Computed values

According to HSE06, tetragonal magnesium indium gallium selenide (MgInGaSe4) (I-4) has a calculated least direct gap of 2.51 eV.
At the r²SCANh level, triclinic Cu11O8(AsO4)2 (P-1) shows a calculated least direct gap of 1.54 eV, a density of 5.89 g/cm³ and an energy above competing phases of 37 meV/atom.
According to r²SCAN+rVV10, monoclinic bismuth scandium telluride (BiScTe3) (P2/c) has a calculated least direct gap of 1.29 eV.
At the r²SCAN level, m-ZrO2 shows a calculated least direct gap of 4.20 eV. Experiment gives it a smallest direct gap of 5.3 eV (monoclinic, electron energy loss spectroscopy).
According to r²SCAN, tetragonal magnesium selenide (MgSe) (P4_222) has a calculated least direct gap of 2.33 eV. Experiment gives MgSe (zinc blende, F-43m) a band gap of 4.05 eV (300 K).
At the HSE06 level, trigonal Mg3Si4(BF4)6F16 (P-3) shows a calculated least direct gap of 10.38 eV.
According to HSEsol, rhombohedral Cs2SnGeCl6 (R3m) has a calculated least direct gap of 2.37 eV and a density of 3.39 g/cm³.
At the r²SCAN+U level, monoclinic copper mercury oxide (CuHgO2) (P2_1/c) shows a calculated least direct gap of 1.72 eV.
According to r²SCAN, GaAl3O6 (P-1) has a calculated least direct gap of 5.90 eV. Experiment gives GaAl3O6 (alloy, R-3c) a band gap of 7.88 eV (film, XPS energy-loss onset).
At the r²SCAN+U level, rhombohedral gadolinium titanium oxide (Gd3TiO6) (R-3) shows a calculated least direct gap of 1.69 eV.
At the HSE06 level, cubic rubidium barium iodide (Rb6BaI8) (Fm-3m) shows a calculated least direct gap of 4.96 eV.
At the r²SCAN level, triclinic Zn2GeO3 (P-1) shows a calculated least direct gap of 2.11 eV.
At the HSE06 level, Mn2GaAl(AsO4)4 (C2) shows a calculated least direct gap of 4.50 eV, a density of 3.34 g/cm³ and an energy above competing phases of 29 meV/atom.
According to r²SCAN+rVV10, tetragonal AgNiPS4 (I4/mcm) has a calculated least direct gap of 1.26 eV.
At the HSE06 level, monoclinic yttrium tin selenide (Y2SnSe4) (C2/m) shows a calculated least direct gap of 1.95 eV and a calculated band gap with spin-orbit coupling of 1.91 eV.
At the HSE06 level, tetragonal silver tungsten oxide (Ag4WO5) (P42_12) shows a calculated least direct gap of 2.46 eV, a calculated band gap with spin-orbit coupling of 2.42 eV, a density of 7.41 g/cm³ and an energy above competing phases of 16 meV/atom.
According to HSEsol, Cs2Au2HgBi2 (C2/m) has a calculated least direct gap of 2.05 eV, a calculated band gap with spin-orbit coupling of 1.48 eV, a density of 6.65 g/cm³ and an energy above competing phases of 47 meV/atom.
At the HSE06 level, monoclinic Rb5Li5CdMn4Se10 (Cm) shows a calculated least direct gap of 2.94 eV.
At the r²SCAN+rVV10 level, La2PtP2O2 (P-421m) (no spin) shows a calculated least direct gap of 0.51 eV.
According to HSE06, orthorhombic lithium aluminum oxide (LiAlO2) (Pmmn) has a calculated least direct gap of 7.12 eV, a density of 3.40 g/cm³ and an energy above competing phases of 115 meV/atom. As measured, LiAlO2 (γ, P41212) has a density of 2.55 g/cm³.
According to r²SCAN+U, orthorhombic chromium vanadium oxide (CrVO4) (Cmm2) has a calculated least direct gap of 1.29 eV.
At the r²SCAN level, Fe4Ga2O9 (C2/m) shows a calculated least direct gap of 1.15 eV.
According to HSE06, orthorhombic barium neodymium silver telluride (BaNdAgTe3) (Cmcm) (remark: 4f levels left out) has a calculated least direct gap of 1.60 eV and a calculated band gap with spin-orbit coupling of 1.07 eV.
According to HSE06, VSCl (F-43m) has a calculated least direct gap of 1.90 eV.
According to HSE06, triclinic SrAlSi5O2N7 (P1) has a calculated least direct gap of 5.30 eV and a calculated band gap with spin-orbit coupling of 4.80 eV.
At the r²SCAN level, Cu4ZrTi2O8 (P2/m) shows a calculated least direct gap of 1.26 eV.
At the r²SCAN level, monoclinic ScSi3N5 (P2_1/m) shows a calculated least direct gap of 1.92 eV.
At the HSE06 level, CoWN2 (Cmcm) shows a calculated least direct gap of 0.60 eV.
According to HSE06, orthorhombic lanthanum titanium oxide (La2TiO5) (Cmc2_1) has a calculated least direct gap of 4.79 eV and a calculated band gap with spin-orbit coupling of 4.68 eV.
At the HSE06 level, tetragonal Sr2BeSi2O7 (P-42_1m) shows a calculated least direct gap of 7.00 eV.
According to r²SCAN, monoclinic Li5MgNi2ScIrO10 (C2) has a calculated least direct gap of 0.38 eV.
According to HSE06, Ba2IrO5 (Pnma) has a calculated least direct gap of 2.08 eV and a calculated band gap with spin-orbit coupling of 1.81 eV.